DFT results

crystal  space group  system  expt.  method  formation enthalpy [eV per atom]
Sc₂SbSe  No. 59  -  -  DFT-r2SCAN  -1.46
Zr₂Ni₇  No. 12  -  formation enthalpy = -366 kJ/mol (by direct synthesis calorimetry)  DFT-r2SCAN  -0.40
Na3Y4CuSe2S6  Cm  -  -  DFT-r2SCAN  -1.93
Mn₂ZrF₈·6H₂O  No. 15  -  -  r2SCAN+U+rVV10  -2.00
Hf₂Nb₂Ge₂C₃  No. 164  -  -  DFT-r2SCAN  -0.65
Ra₆AgS₅  No. 164  -  -  r2SCAN+rVV10  -1.88
CsBeAlTe₂Se  No. 20  -  -  r2SCAN+rVV10  -0.88
HgVO₃  No. 2  -  -  r2SCAN+rVV10  -1.91
ordered Cd₀.₇₅Zn₀.₂₅O  No. 166  -  -  r2SCAN+rVV10  -1.35
Ba7I2F12  P-3m1  -  -  DFT-r2SCAN  -3.85
Mg15Hf16WN32  Pmm2  -  -  DFT-r2SCAN  -1.64
TlBa₇V₁₆O₄₀(SeO₃)₈  No. 6  -  -  DFT-r2SCAN  -2.25
AlGeS₃  No. 148  -  -  r2SCAN+rVV10  -0.77
Cs₂TeBrClF₄  No. 15  -  -  DFT-r2SCAN  -2.24
Na₂BaGeTe₄  No. 121  -  -  r2SCAN+rVV10  -0.99
IrWO₆  No. 14  -  -  DFT-r2SCAN  -1.40
Nb10ZnAl4  I4/m  -  -  DFT-r2SCAN  -0.16
Hf₂CuBi₂  No. 139  -  -  r2SCAN+rVV10  -0.11
Mg₄TiO₅  No. 139  -  -  DFT-r2SCAN  -2.83
TlScO2  R-3m  -  -  r2SCAN+rVV10  -2.53
Ti₈Sn₁₅WO₄₈  No. 35  -  -  DFT-HSE06  -2.16
delafossite silver iron oxide  No. 166  -  -  DFT-r2SCAN  -1.12
Sc₃Ni₇B₂  No. 166  -  -  DFT-r2SCAN  -0.54
Hf₂BTe₂  No. 164  no spin  -  r2SCAN+rVV10  -0.78
Ni₇PtSi₈  No. 2  -  -  DFT-r2SCAN  -0.50
Na2Ti15N18  P-31m  -  -  DFT-r2SCAN  -1.73
Dy₁₁Y₅O₂₄  No. 1  -  -  DFT-r2SCAN  -3.90
Ca₁₅OsO₁₆  No. 63  -  -  DFT-r2SCAN  -2.99
K₁₆Cd₈Te₁₅  No. 1  -  -  r2SCAN+rVV10  -0.99
Y₇InN₇  No. 123  -  -  DFT-r2SCAN  -1.76
Tb₆InSi₂  No. 71  -  -  DFT-r2SCAN  -0.63
Mo₂GeC  No. 194  -  -  DFT-r2SCAN  0.12